Calculations on monoclinic C2H4O2SSe (Pc, monoclinic) (P = 6 GPa) with r2SCAN+rVV10+SOC yield a cell volume per atom of 9.4 Å3/atom. Experimentally, C2H4O2SSe (Pc) at ambient pressure has a volume of 11.87 Å³/atom (173 K, diffraction).
With r2SCAN meta-GGA, we obtain for tetragonal AlBaTe2F (P4/mmm, tetragonal) a cell volume per atom of 26.1 Å3/atom.
Calculations on trigonal ordered Mg0.5Cd0.5S (P3m1, trigonal) with HSE06 hybrid DFT yield a cell volume per atom of 24.1 Å3/atom.
With MACE-MPA-0 (machine-learned potential), we obtain for Nb3Mo2Ru5 (P4/mmm) a cell volume per atom of 15.6 Å3/atom.
With DFT (PBEsol), we obtain for ZrIr3Ge2Si2 (Pm) a cell volume per atom of 16.3 Å3/atom.
With DFT (PBEsol), we obtain for PbSnSe3 (Amm2) a cell volume per atom of 30.5 Å3/atom.
With DFT (PBEsol), we obtain for tetragonal Sn7Co2Ca (I4/mmm, tetragonal) a cell volume per atom of 21.5 Å3/atom.
Calculations on PuSi3 (Pm-3m) with HSE06 hybrid DFT (remark: not the ground state) yield a cell volume per atom of 16.7 Å3/atom.
With DFT (PBEsol), we obtain for monoclinic Ni7PdSi8 (Cm, monoclinic) (+1% biaxial strain parallel to (010)) a cell volume per atom of 12.2 Å3/atom.
With CAM-B3LYP, we obtain for orthorhombic ZrSrO3 (Pnma, orthorhombic) (-1.2% [100] uniaxial strain) a cell volume per atom of 13.8 Å3/atom. When unstrained ZrSrO3 (Pnma) is measured, the volume is 13.79 Å³/atom (diffraction).
Calculations on trigonal ordered Ta0.5Nb0.5S2 (P-3m1, trigonal) (-2% biaxial strain parallel to (0001)) with HSE06+D3(BJ) yield a cell volume per atom of 17.2 Å3/atom.
With SevenNet-l3i5+D3(BJ) (machine-learned potential), we obtain for tetragonal MgGeAs2 (I-42d, tetragonal) (+2.4% biaxial strain parallel to (100)) a cell volume per atom of 25.0 Å3/atom.